Task: estimate the PBE result for NiCo3Si4 [R3].
Answer: cell parameter a 6.274 Å and c-axis length 7.724 Å

Q: What does PBE give for a Pb atom occupying an Al lattice site (site 1 of 2) in Al4C3 (aluminum carbide) [C2/m] ((11-20)-oriented, in-plane biaxial strain of +1.2%, 1 of 16 sites doped)?
A: The cell parameter a is 5.879 Å, the b is 3.420 Å, the c-axis length is 8.698 Å, the mean distance between the dopant and its 4 nearest neighbours is 2.231 Å and the relative change in volume per atom is 2.312 %.

Task: estimate the PBE+D3(BJ) result for Sb substituting for V in WVS3Se [P3m1] (1 in 4).
Answer: cell parameter a 3.228 Å, c-axis length 12.19 Å, mean distance between the dopant and its 6 nearest neighbours 2.622 Å and relative change in volume per atom 3.897 %

Task: estimate the PBEsol result for a P atom occupying a Se lattice site in SnGeSSe [R3m] (25% P substitution).
Answer: cell parameter a 3.947 Å, c-axis length 19.47 Å, mean distance between the dopant and its 6 nearest neighbours 2.739 Å and relative change in volume per atom -3.877 %

Q: What does PBE give for a (110) film of InSb (about 9 Å thick)?
A: The cell parameter a is 4.687 Å, the b is 6.628 Å, the mean nearest-neighbour distance is 2.851 Å and the geometric thickness (center to center of the outermost atoms) is 7.627 Å.

Q: What does PBE give for HfSn3O8 [Pmmm]?
A: The cell parameter a is 3.232 Å, the b is 6.840 Å and the c-axis length is 6.868 Å.

Q: What does PBEsol give for ZrHfN2 [P4/mmm]?
A: The cell parameter a is 3.196 Å, the c-axis length is 4.527 Å, the ρ is 10.69 g/cm³, the mean nearest-neighbour distance is 2.260 Å and the closest atom–atom distance is 2.260 Å.

Task: estimate the PBE result for a Te atom occupying a Sb lattice site in AlGaAsSb [Pmm2] (biaxial ε∥ = -3% on (001) ≡ {001}_tet, doping level 1/8).
Answer: cell parameter a 4.103 Å, b 4.110 Å, c-axis length 6.194 Å, mean distance between the dopant and its 4 nearest neighbours 2.726 Å and relative change in volume per atom 0.813 %

Task: estimate the PBE result for InBi (indium bismuthide) [P4/nmm] (at a (001) biaxial strain of +0.5%).
Answer: cell parameter a 4.995 Å and c-axis length 4.999 Å
As measured, unstrained InBi (P4/nmm) has a = 4.959, c = 4.84 Å (15 K, quoted from Kubiak and Janczak).

Q: What does PBE give for a Si atom occupying a Bi lattice site in a sheet of BiSbS3 (site fraction 1/4)?
A: The cell parameter a is 4.002 Å, the b is 7.079 Å, the geometric thickness (center to center of the outermost atoms) is 6.543 Å, the mean distance between the dopant and its 6 nearest neighbours is 3.041 Å and the ΔA_atom/A_atom is 3.068 %.

Q: What does r2SCAN give for Al2PtLi [Fm-3m]?
A: The cell parameter a is 6.042 Å.
Experimentally, it has a = 5.991 Å (diffraction).

Task: estimate the PBEsol result for collapsed tetragonal Ca122 [I4/mmm].
Answer: cell parameter a 3.936 Å, c-axis length 10.20 Å, ρ 6.341 g/cm³, mean nearest-neighbour distance 2.448 Å and closest atom–atom distance 2.282 Å
When it is measured, a = 3.874, c = 11.664 Å (tetragonal ThCr2Si2-type, 300 K, diffraction).

Q: What does PBEsol give for N substituting for Ge in SiGe [P-6m2] (under +0.8% of biaxial strain in the (0001) plane, 1 in 18)?
A: The cell parameter a is 3.938 Å, the c-axis length is 6.390 Å, the mean distance between the dopant and its 4 nearest neighbours is 2.137 Å and the relative change in volume per atom is -0.539 %.

Q: What does PBEsol give for InFe3O6 [R3]?
A: The cell parameter a is 5.053 Å and the c-axis length is 13.08 Å.

Task: estimate the PBE+D3(BJ) result for As substituting for S (next to 3 Mo) in MoVS4 [P-6m2] (1 in 16).
Answer: cell parameter a 3.160 Å, c-axis length 11.63 Å, mean distance between the dopant and its 3 nearest neighbours 2.543 Å and relative change in volume per atom -0.640 %

Q: What does PBE give for an Al atom occupying a Ge lattice site in a sheet of GeS (germanium monosulfide) (site fraction 1/16)?
A: The cell parameter a is 3.691 Å, the b is 4.316 Å, the geometric thickness (center to center of the outermost atoms) is 2.914 Å, the mean distance between the dopant and its 3 nearest neighbours is 2.361 Å and the ΔA_atom/A_atom is -2.447 %.

Q: What does PBE+D3(BJ) give for ordered TaS0.5Se1.5 [R3m]?
A: The cell parameter a is 6.788 Å, the c-axis length is 18.57 Å, the ρ is 8.485 g/cm³, the mean nearest-neighbour distance is 2.533 Å and the mean layer spacing is 6.189 Å.

Task: estimate the PBEsol result for γ-yttrium disilicate.
Answer: cell parameter a 4.710 Å, b 10.81 Å, c-axis length 5.569 Å and angle β between the conventional lattice vectors a and c 95.98 degrees

Task: estimate the PBE result for a Si atom occupying an Al lattice site (site 3 of 3) in Al5GaP6 [C222] (20% Si substitution).
Answer: cell parameter a 5.533 Å, b 16.27 Å, c-axis length 5.433 Å, mean distance between the dopant and its 4 nearest neighbours 2.307 Å and relative change in volume per atom -2.292 %

Q: What does r2SCAN give for WC-type molybdenum mononitride [P-6m2]?
A: The cell parameter a is 2.866 Å, the c-axis length is 2.843 Å, the ρ is 9.026 g/cm³, the mean nearest-neighbour distance is 2.182 Å and the mean interatomic distance between molybdenum and its 6 nearest neighbouring atoms is 2.182 Å.
Experimentally, it has a = 2.86, c = 2.804 Å (WC type). Experimentally, MoN (hexagonal) has a density of 9.18 g/cm³ (theoretical density).

Q: What does r2SCAN give for a Zr atom occupying a W lattice site in Mo2W [P-3m1] (11.1% Zr substitution)?
A: The cell parameter a is 4.482 Å, the c-axis length is 2.750 Å, the mean distance between the dopant and its 8 nearest neighbours is 2.795 Å and the relative change in volume per atom is 1.037 %.

Task: estimate the PBEsol result for a N atom occupying an O lattice site (next to 1 Nb and 2 Ta) in NbTaO5 [Pmc2_1] (site fraction 1/20).
Answer: cell parameter a 3.814 Å, b 7.207 Å, c-axis length 6.242 Å, mean distance between the dopant and its 3 nearest neighbours 2.071 Å and relative change in volume per atom -0.219 %

Q: What does PBE give for a (0001)-oriented film of YLa3 (approximately 9 Å thick)?
A: The cell parameter a is 7.506 Å, the mean nearest-neighbour distance is 3.644 Å and the geometric thickness (center to center of the outermost atoms) is 5.916 Å.

Q: What does PBEsol give for Cl substituting for O in RbTlO [P4/nmm] (1 in 8)?
A: The cell parameter a is 5.097 Å, the c-axis length is 7.244 Å, the average distance from the dopant site to its nearest neighbor is 2.710 Å and the relative change in volume per atom is 1.479 %.